First-principles data

compound, symmetry, system, method, remark, result, experiment
Pd5HgP, P4/mmm, "Au substituting for Hg, 1 in 4", PBEsol, -, substitution energy 0.55 eV, -
CuZr₆As₂, -, "(101̄0) surface slab, film thickness ~13 Å, plane indexed on the ordered lattice", r2SCAN, -, calculated band gap 0.00 eV, -
PtMg₂, I4/mcm, "(101)-oriented surface, 14.7 Å thick", rMS-RPBEl, doubtful: it includes the strain energy of another functional's geometry, surface energy 1.21 J/m2, -
Cd₂Ge₂PBi₂As, C2, -, AM05, doubtful: it includes the strain energy of another functional's geometry, formation energy 0.12 eV/atom, -
La₄Ba₃O₉, R3, "Br at the O position (site 3 of 3), 1 of 18 replaced", SevenNet-0 (machine-learned potential), -, substitution energy 1.61 eV, -
VMoS₃Se, Pmm2, "P at the S position (site 2 of 3), 1 of 12 replaced", SevenNet-l3i5 (machine-learned potential), doubtful: it includes the strain energy of another functional's geometry, substitution energy 1.53 eV, -
FeB, Cmcm, -, PBEsol, -, density of states within about 0.4 eV of the Fermi level 0.784 states/eV per atom; spin polarisation near the Fermi level -51.45 %; largest spin moment on one atom 1.176 μB, "FeB (Pnma): ordered moment 1.1 μB (for Fe, 4 K, magnetisation)"
Ga₂CdZn₂La₂, C2/m, -, r2SCAN+SOC, -, calculated band gap 0.00 eV, -
enargite-type Cu₃PSe₄, -, "Co at the Cu position (site 2 of 2), 1 of 12 replaced", r2SCAN, -, calculated widest gap near the Fermi level 0.206 eV; calculated gap between filled and empty levels 0.206 eV, undoped Cu3PSe4 (Pmn21): band gap 1.35 eV (optical band gap)
ZrHf₄S₄Se₆, Cm, "2D sheet, 2L", optB88-vdW, -, calculated band gap 0.72 eV, -
IrK₂Br₆, Fm3̄m, "neutral Br-site vacancy, simulation box of 36 atoms", r2SCAN, -, density of states within about 0.4 eV of the Fermi level 0.723 states/eV per atom, -
TiGa2F8, C2/m, "(010) surface, 10.3 Å film", r2SCAN, -, ionization potential 6.89 eV, -
Zn2ZrGe2, Cmcm, "(110) surface, 11.2 Å film", BLYP, -, work function 4.22 eV, -
Co₃Rh, Pm3̄m, "(311)-oriented surface, 5.4 Å thick", BLYP, doubtful: it includes the strain energy of another functional's geometry, surface energy 1.81 J/m2, -
Ni₃GeSi, P6̄m2, "(112̄0)-oriented surface, 11.4 Å thick", PBEsol, -, density of states within about 0.2 eV of the Fermi level 0.538 states/eV per atom, -
OsCuSr₂O₆, I4/m, "(100)-oriented surface, 5.3 Å thick", r2SCAN+D3(BJ)-ATM, -, ionization potential 4.60 eV, -